DFT-PBEsol gives ordered Cs0.5Rb0.5NaCdO2 (Cm, #8) (remark: doubtful) a static relative permittivity of 12.9.
MACE-MPA-0 (machine-learned potential) gives Na4OBrI (I4mm, #107) a bulk modulus B of 18 GPa.
DFT-HSE06 gives PbTi2SnO6 (Amm2, #38) a calculated VBM–CBM gap of 2.48 eV.
PET-OMAD-S (machine-learned potential) gives Ca2MgSe3 (P-3m1, #164) a volume of 23.5 Å³/atom.
DFT-HSE06 predicts that Cd3Zn3SeTe5 (P3m1, #156) (at 1.5 GPa) has an a-axis lattice constant of 4.378 Å, a lattice parameter c of 21.79 Å, a volumetric mass density of 5.741 g/cc, a mean distance to the closest neighbouring atom of 2.660 Å, a shortest Se nearest-neighbour distance of 2.457 Å and a first-shell Se bond distance (max.) of 2.608 Å.
r²SCAN+D3(BJ) gives ordered Hg0.2Cd0.8S0.2Te0.8 (R3m, #160) a hole effective mass (harmonic mean over directions) of 0.129 m0.
DFT-PBEsol predicts that ZrPdAg (P4/nmm) has a basal-plane resistivity due to electron-phonon scattering at 300 K of 21.60 uOhm cm, a phonon-limited electrical resistivity ρ_c at 300 K of 26.95 uOhm cm, an electron-phonon interaction constant lambda of 0.364 and an average distance an electron travels between collisions at 300 K of 8.119 nm.
rVV10 gives BiSb3STe5 (Pm, #6) (remark: without LO-TO splitting) an ω_max(Γ) of 165 cm⁻¹.
DFT-PBEsol gives NiCuSb2 (P-3m1) (+1% biaxial strain in the (11-20) plane) a volume of 18.0 Å³/atom. Experimentally, unstrained NiCuSb2 (P-3m1) has a volume of 18.26 Å³/atom (diffraction).
DFT-PBEsol predicts that AlSb (F-43m) (at 2 GPa) has a calculated VBM–CBM gap of 1.07 eV. In experiments on AlSb (zincblende, F-43m) at ambient pressure, the band gap is 1.62 eV.
DFT (LDA) gives Rh4Cu (I4/m, #87) a volume of 12.9 Å³/atom.
HISS gives PdAuSn (I4mm, #107) a volume of 18.0 Å³/atom.
r²SCAN+SOC gives Ta5Mo (Cmmm, #65) an average DOS within approximately ±0.2 eV of the Fermi level of 1.070 states/eV per atom.
DFT-PBEsol gives ZnLu2O4 (Fd-3m, #227) a calculated min. direct gap of 2.192 eV.
r²SCAN+rVV10 gives TiPtPd2 (P4/mmm, #123) a volume of 14.8 Å³/atom.
PBE0+SOC predicts that Sc2Se3 (Pnma, #62) (+1.5% biaxial strain in the (001) plane) has a volume of 21.4 Å³/atom.